Compound	Space group	experiment	Functional	Result
C₆H₄CuN₄O₂	P2₁/c	-	r2SCAN+rVV10 shifted to the HSE06 gap	n (λ = 589 nm, E at 11° to a) 1.73; refractive index for 589 nm light polarised parallel to the b-axis 1.81; n(589 nm) at 13° from c 2.11
PuAcN₂I	P2₁/m	-	r2SCAN+rVV10 shifted to the HSE06 gap	n(589 nm) at 13° from c 2.47; n (λ = 589 nm, E at 26° to a) 2.54; principal refractive index at 589 nm (23° from b) 2.95
KCeVO5	C2/c	-	r2SCAN shifted to the HSE06 gap	RI at 589 nm (almost normal to the bc plane) 1.91; refractive index for 589 nm light polarised parallel to the b-axis 1.98; n(589 nm) at 8° from c 2.09
SrOHBr	C2/m	-	r2SCAN shifted to the HSE06 gap	n(589 nm) at 17° from c 1.70; refractive index for 589 nm light polarised parallel to the b-axis 1.71; n (λ = 589 nm, E at 34° to a) 1.71
V₂Ti₂GaSe₈	Imm2	-	r2SCAN shifted to the HSE06 gap	index of refraction for a-polarized light (589 nm) 3.22; refractive index for 589 nm light polarised parallel to the b-axis 3.98; refractive index along the c axis at 589 nm 3.60
ThEuSi₂O₇	C2	-	r2SCAN shifted to the HSE06 gap	RI at 589 nm (close to the ab-plane normal) 1.75; refractive index for 589 nm light polarised parallel to the b-axis 1.83; n (λ = 589 nm, E at 4° to a) 1.85
Tl₄TeCl₂	I4̄2d	-	r2SCAN+rVV10 shifted to the HSE06 gap	RI at 589 nm (polarization ⊥ c) 3.43; refractive index along the c axis at 589 nm 3.22
ZnSnP2O7	P-1	-	r2SCAN shifted to the HSE06 gap	principal refractive index at 589 nm (52° from b) 1.74; principal refractive index at 589 nm (46° from b) 1.76; n (λ = 589 nm, E at 28° to a) 1.80
YRbSeS	P6₃mc	-	r2SCAN+rVV10 shifted to the HSE06 gap	RI at 589 nm (polarization ⊥ c) 2.34; refractive index along the c axis at 589 nm 2.23
LaMoP₂O₈	P3̄m1	-	r2SCAN+U shifted to the HSE06 gap	RI at 589 nm (polarization ⊥ c) 1.83; refractive index along the c axis at 589 nm 1.88
RuIn₃Rb₃O₈	R3̄m	-	r2SCAN shifted to the HSE06 gap	RI at 589 nm (polarization ⊥ c) 2.14; refractive index along the c axis at 589 nm 1.96
V₃Zr₂NaO₁₂	R3̄c	-	r2SCAN shifted to the HSE06 gap	RI at 589 nm (polarization ⊥ c) 2.00; refractive index along the c axis at 589 nm 1.98
Ba₂MgMo₄O₂₂Se₄	P1	-	r2SCAN+U shifted to the HSE06 gap	n(589 nm) at 42° from c 2.11; principal refractive index at 589 nm (15° from b) 2.12; n (λ = 589 nm, E at 10° to a) 2.16
InNaCs₂Br₄	P2/m	-	r2SCAN+rVV10 shifted to the HSE06 gap	RI at 589 nm (close to the ab-plane normal) 1.87; refractive index for 589 nm light polarised parallel to the b-axis 1.87; n (λ = 589 nm, E at 9° to a) 1.89
NpTl₃Br₇	Cm	-	r2SCAN+rVV10 shifted to the HSE06 gap	n(589 nm) at 30° from c 2.34; refractive index for 589 nm light polarised parallel to the b-axis 2.47; n (λ = 589 nm, E at 50° to a) 2.72
C₁₀H₁₀Br₆N₂O₂U	P1̄	-	r2SCAN shifted to the HSE06 gap with spin–orbit coupling	n (λ = 589 nm, E at 26° to a) 1.69; principal refractive index at 589 nm (47° from b) 1.85; principal refractive index at 589 nm (44° from b) 2.00
TiZrPb₂O₆	Pm	PbZr0.5Ti0.5O3 (alloy, P4mm): refractive index = 2.54 (film, ellipsometry at 633 nm)	r2SCAN shifted to the HSE06 gap	n (λ = 589 nm, E at 44° to a) 2.41; refractive index for 589 nm light polarised parallel to the b-axis 2.45; n(589 nm) at 44° from c 2.47
ZrKCsSe₃	C2/c	-	r2SCAN+rVV10 shifted to the HSE06 gap	RI at 589 nm (almost normal to the bc plane) 2.22; refractive index for 589 nm light polarised parallel to the b-axis 2.47; n(589 nm) at 6° from c 2.57
K2NaIBr6	P-1	-	r2SCAN+rVV10 shifted to the HSE06 gap	n (λ = 589 nm, E at 51° to a) 1.74; principal refractive index at 589 nm (40° from b) 2.59; n(589 nm) at 29° from c 4.27
VCd₂CsCl₈	P1̄	-	r2SCAN+U+rVV10 shifted to the HSE06 gap	n (λ = 589 nm, E at 28° to a) 1.79; n(589 nm) at 50° from c 1.86; n(589 nm) at 42° from c 1.88
VO(SO₄)·6H₂O	P1̄	-	r2SCAN+U+rVV10 shifted to the HSE06 gap	principal refractive index at 589 nm (40° from b) 1.52; n (λ = 589 nm, E at 28° to a) 1.54; n(589 nm) at 37° from c 1.67
Cu₃P₂Se₈	P3̄m1	-	r2SCAN+rVV10 shifted to the HSE06 gap	RI at 589 nm (polarization ⊥ c) 3.36; refractive index along the c axis at 589 nm 3.63
HgNi2I6	P-31m	-	r2SCAN+U+rVV10 shifted to the HSE06 gap	RI at 589 nm (polarization ⊥ c) 2.75; refractive index along the c axis at 589 nm 2.61
UNa₂GeO₆	P4₂/m	-	r2SCAN shifted to the HSE06 gap	RI at 589 nm (polarization ⊥ c) 1.83; refractive index along the c axis at 589 nm 1.77
TiNaKBr₆	P312	-	r2SCAN+rVV10 shifted to the HSE06 gap	RI at 589 nm (polarization ⊥ c) 2.10; refractive index along the c axis at 589 nm 2.14
AgTi₂As₃O₁₂	R3̄c	-	r2SCAN shifted to the HSE06 gap	RI at 589 nm (polarization ⊥ c) 1.92; refractive index along the c axis at 589 nm 1.97
C₁₂H₆O₂S₂	P2₁/c	-	r2SCAN+rVV10 shifted to the HSE06 gap	refractive index for 589 nm light polarised parallel to the b-axis 1.73; n(589 nm) at 8° from c 2.01; RI at 589 nm (almost normal to the bc plane) 3.23
Al₄Co₂Zn₃O₁₂	C2/m	-	r2SCAN+U shifted to the HSE06 gap	refractive index for 589 nm light polarised parallel to the b-axis 1.94; n(589 nm) at 26° from c 1.95; n (λ = 589 nm, E at 51° to a) 2.00
C₁₃H₂₁Cl₂Ir	P1̄	-	r2SCAN+rVV10 shifted to the HSE06 gap	n (λ = 589 nm, E at 40° to a) 1.76; principal refractive index at 589 nm (44° from b) 1.78; principal refractive index at 589 nm (46° from b) 1.88
MnSO₄Cl	C2/c	-	r2SCAN+U shifted to the HSE06 gap	n (λ = 589 nm, E at 24° to a) 1.74; refractive index for 589 nm light polarised parallel to the b-axis 2.11; n(589 nm) at 51° from c 2.24
kotoite-type Mn₃B₂O₆	-	refractive index = 1.792 (jimboite, at 589 nm, least principal value), refractive index = 1.792 (at 589 nm, least principal value)	r2SCAN+U shifted to the HSE06 gap	index of refraction for a-polarized light (589 nm) 1.83; refractive index for 589 nm light polarised parallel to the b-axis 1.81; refractive index along the c axis at 589 nm 1.81
InO₂H	Pmn2₁	-	r2SCAN shifted to the HSE06 gap	index of refraction for a-polarized light (589 nm) 1.93; refractive index for 589 nm light polarised parallel to the b-axis 1.92; refractive index along the c axis at 589 nm 1.93